First-principles data

formula	symmetry	case	theory	result	expt.
AlThSbO6	P312	-	r2SCAN's bands fitted to HSE06's (with spin-orbit coupling)	input bandgap (HSE06+SOC) 5.69 eV	-
ilmenite-type MgGeO3	R-3	-	r2SCAN meta-GGA	ε(0) 10	MgGeO3 (Pbca): static permittivity 6.8 (polycrystal, microwave dielectric measurement)
CaRh2Si	Pnma	-	r2SCAN meta-GGA	average volume per atom 17 Å³ per atom	-
Cu3Sc3Te8	R-3m	(0001) surface	r2SCAN meta-GGA	surface energy γ 0.2 J/m^2	-
ScInS3	Cmc21	-	HSE06 hybrid DFT	calculated band gap 3.0 eV	-
(11-21)-oriented Fe6Ge2Si surface	P-62m	-	r2SCAN meta-GGA	surface energy γ 1.5 J/m^2	-
Sc2Zr5O13	P1	-	r2SCAN meta-GGA	largest e_33 over all crystal orientations 1.62 C/m2; piezoelectric charge coefficient d_33 along the direction of its maximum 9.1 pC/N; maximum piezoelectric voltage constant g_33 30.6 mV m/N; largest shear component of the piezoelectric tensor d_ij 11.8 pC/N; d_h 3.5 pC/N; maximum electromechanical coupling coefficient k_t² 3.2 %	-
PrRu2Al10	Cmcm	-	r2SCAN meta-GGA	density 4.77 g/cm³; energy relative to competing phases -35 meV atom⁻¹; N(E_F) 0.22 per eV per atom	-